Calculated properties

crystal; space group; system; experimental value; functional; remark; result
monoclinic C4GeSi5; Cm; -; -; DFT-r2SCAN; -; electronic DOS in a window of about ±0.4 eV centered on the Fermi energy 0.088 states/eV per atom
tetragonal AlGeNa; P4/nmm; -; -; DFT-PBE; -; electronic DOS in a window of about ±0.4 eV centered on the Fermi energy 0.155 states/eV per atom
Co; Fm-3m; -; Co (cubic close-packed (fcc), nanocrystalline, Fm-3m): ordered moment 1.8 μB (film, 21.6 nm, for Co, 300 K, SQUID magnetometry); RPBE; -; "electronic DOS in a window of about ±0.4 eV centered on the Fermi energy 1.109 states/eV per atom; DOS spin polarization near E_F -67.34 %; max. atomic spin moment m_s 1.633 μ_B"
rhombohedral GaInPSb; R3m; Ga-site Cd (CdGa), 14.3% Cd; -; PW91; -; electronic DOS in a window of about ±0.4 eV centered on the Fermi energy 0.139 states/eV per atom
rhombohedral CuIrSc4Zn2; R-3m; Sc-site Y (YSc) (next to 1 Cu, 3 Ir and 4 Zn), 1 in 16; -; r2SCAN+SOC; doubtful: the average over energy may be far from the value at the Fermi level itself, and can even change the other way; electronic DOS in a window of about ±0.4 eV centered on the Fermi energy 0.572 states/eV per atom
hexagonal InSe2Ta; P-6m2; In-site Ga (GaIn), 25% Ga; -; DFT-PBEsol; -; electronic DOS in a window of about ±0.4 eV centered on the Fermi energy 0.400 states/eV per atom
tetragonal Al2NiRu; P4mm; Al-site Sn (SnAl) (site 4 of 6), 8.33% Sn; -; DFT-PBE; -; electronic DOS in a window of about ±0.4 eV centered on the Fermi energy 0.431 states/eV per atom
cubic Li3Zn; Fm-3m; Zn-site Sn (SnZn), 1 in 8; -; PW91; -; electronic DOS in a window of about ±0.4 eV centered on the Fermi energy 0.406 states/eV per atom